With DFT-PBEsol, we obtain for TaGaBa$_2$O$_6$ (P4/mmm, #123) (+1.2% equibiaxial strain in (100)) a strain energy of 3.552 meV atom⁻¹ and a mean biaxial stress (tension positive) of 3.514 GPa.
With DFT-r2SCAN, we obtain for ordered W$_{0.5}$Mo$_{0.5}$ (R$\bar{3}$m, #166) (remark: doubtful: it includes the strain energy of another functional's geometry) a relative energy vs. the P4/mmm polymorph of 438.3 meV atom⁻¹.
With DFT-PBE, we obtain for GaFeLa$_2$O$_6$ (R$\bar{3}$, #148) (cell parameters taken from La$_2$FeAlO$_6$) a maximum atom-resolved spin moment of 3.748 μB.
Calculations on strontium lanthanum gallate (I4mm, #107) (+2% uniaxial deformation along [110]) with PET-OMAD-S+D3(BJ) (machine-learned potential) yield a strain energy of 2.273 meV atom⁻¹ and a uniaxial stress (tension positive) of 2.711 GPa.
With DFT (LDA), we obtain for strontium peroxide (Fm$\bar{3}$m, #225) (P = 4 GPa) (remark: doubtful: a missing or small moment may come from starting with too little spin, or none) an electronic DOS in a window of about ±0.2 eV centered on the Fermi energy of 2.356 states/eV per atom, a ⟨v$_F$⟩ of 1.656 10⁵ m/s and a H − H(I4/mmm) of 894.4 meV atom⁻¹.
Calculations on ordered Zr$_{0.5}$Ti$_{0.5}$O$_2$ (I4$_1$/amd, #141) (+1% equibiaxial strain in (100)) with MACE-MPA-0+D3(BJ) (machine-learned potential) yield a strain energy of 3.026 meV atom⁻¹ and a mean biaxial stress (tension positive) of 3.759 GPa.
With DFT-PBE, we obtain for GeZrN2 (P-6m2) (remark: doubtful) an electronic DOS in a window of about ±0.2 eV centered on the Fermi energy of 0.235 states/eV per atom.
With DFT-r2SCAN, we obtain for dinickel silicide (Fm$\bar{3}$m, #225) a mean atomic volume of 12.1 Å3/atom. In the lab, Ni2Si (P63/mmc) shows a volume of 10.22 Å³/atom (diffraction).
With vdW-DF-cx, we obtain for MgZnSe2 (R-3m) a c$_{33}$ of 132.0 GPa and a c$_{44}$ of 33.68 GPa.
Calculations on PdPtSi$_2$ (Pmn2$_1$, #31) (+1% strain along [100], no Poisson relaxation) with DFT-PBEsol yield an electronic DOS in a window of about ±0.2 eV centered on the Fermi energy of 0.250 states/eV per atom, a strain energy of 1.033 meV atom⁻¹ and a uniaxial stress (tension positive) of 2.380 GPa.
With DFT-PBE, we obtain for Al$_4$Ir$_3$ (C2/m, #12) (remark: doubtful: the cell's symmetry or starting geometry may have kept it from a lower structure) a mean atomic volume of 17.4 Å3/atom.
With DFT-PBEsol, we obtain for magnesium zirconate (Pnma, #62) a formation enthalpy of -3.12 eV/atom.
With GW (G₀W₀@PBEsol), we obtain for GaAlO3 (R-3) a calculated min. direct gap of 6.499 eV. In experiments on GaAlO3 (alloy, R-3c), the band gap is 6.45 eV (film, XPS energy-loss onset).
Calculations on Sn$_3$NbSe$_8$ (P$\bar{6}$m2, #187) with rev-vdW-DF2 yield an electronic DOS in a window of about ±0.4 eV centered on the Fermi energy of 0.504 states/eV per atom.
Calculations on ordered Mn$_3$In$_{0.5}$Ga$_{0.5}$C (P4/mmm, #123) (-3% equibiaxial strain in (001)) with MACE-MPA-0 (machine-learned potential) yield a mean atomic volume of 11.6 Å3/atom.
With DFT-PBE, we obtain for chalcopyrite BeSiAs2 (I-42d) a mean atomic volume of 19.4 Å3/atom.
Calculations on paraelectric lithium tantalate (+3% equibiaxial strain in (0001)) with DFT-r2SCAN yield a direction-averaged hole mass m$_h$ (harmonic mean) of 1.899 m0 and a mean biaxial stress (tension positive) of 8.050 GPa.
With WC, we obtain for TiNbSr$_2$O$_6$ (P4/mmm, #123) (P = 6 GPa) a calculated E$_{gap}$ of 0.00 eV.
Calculations on Pb2FeNbO6 (Pmm2) (spins ferromagnetic) with HSEsol yield a net magnetization of 0.50 μ_B/atom.
With DFT-PBE, we obtain for willemite-II silicon nitride (I$\bar{4}$3d, #220) (+2.4% uniaxial deformation along [111]) (remark: doubtful) a m$_e$* of 0.77 m0. In the lab, Si3N4 (amorphous) shows an electron mass of 0.5 m_e (film, approximate value).
Calculations on CSi$_5$ (P$\bar{6}$m2, #187) (+0.5% equibiaxial strain in (0001)) with revTPSS yield an electronic DOS in a window of about ±0.4 eV centered on the Fermi energy of 0.127 states/eV per atom.
With DFT-r2SCAN, we obtain for ZrTiN2 (P-6m2) (started as P3m1) a formation enthalpy of -1.84 eV/atom.
Calculations on Sr2ScAsO6 (P4/mmm) with PET-OMAD-S (machine-learned potential) yield a c$_{44}$ of 67.74 GPa.
With DFT-PBEsol, we obtain for In2GaAlN4 (Pm) (-1% uniaxial strain along [001]) a strain energy of 0.853 meV atom⁻¹ and a uniaxial stress (tension positive) of -1.980 GPa.
Calculations on GeSi$_{11}$ (P3m1, #156) with LAK (remark: doubtful: it includes the strain energy of another functional's geometry) yield a formation enthalpy of 0.03 eV/atom.
With DFT-r2SCAN, we obtain for VFeN$_2$ (R$\bar{3}$m, #166) a calculated E$_{gap}$ of 0.00 eV.
Calculations on Ti2NbHfO8 (P2, No. 3) with MACE-MPA-0 (machine-learned potential) yield a K$_0$ of 152 GPa.
Calculations on Rh$_2$V$_2$Sr (Fddd, #70) with DFT-PBE yield a formation enthalpy of 0.01 eV/atom.
Calculations on GaAl3N4 (P-4m2) (at 20 GPa) with DFT-r2SCAN yield a mean atomic volume of 9.8 Å3/atom.
With DFT-PBEsol, we obtain for ordered ScAl$_{0.5}$Ga$_{0.5}$O$_3$ (Cm, #8) a calculated min. direct gap of 3.878 eV.
Calculations on RuTiCa$_2$O$_6$ (P4/mmm, #123) with DFT-PBE yield an electronic DOS in a window of about ±0.2 eV centered on the Fermi energy of 0.337 states/eV per atom and a spin polarization ratio near the Fermi energy of 24.45 %.
Calculations on TiNb$_2$C$_3$ (Immm, #71) with DFT-PBE yield a cell length a of 3.137 Å, a lattice constant b of 4.432 Å, a unit-cell edge length c of 9.405 Å, a D$_{calc}$ of 6.851 g/cm3 and an avg. NN distance r$_{NN}$ of 2.201 Å.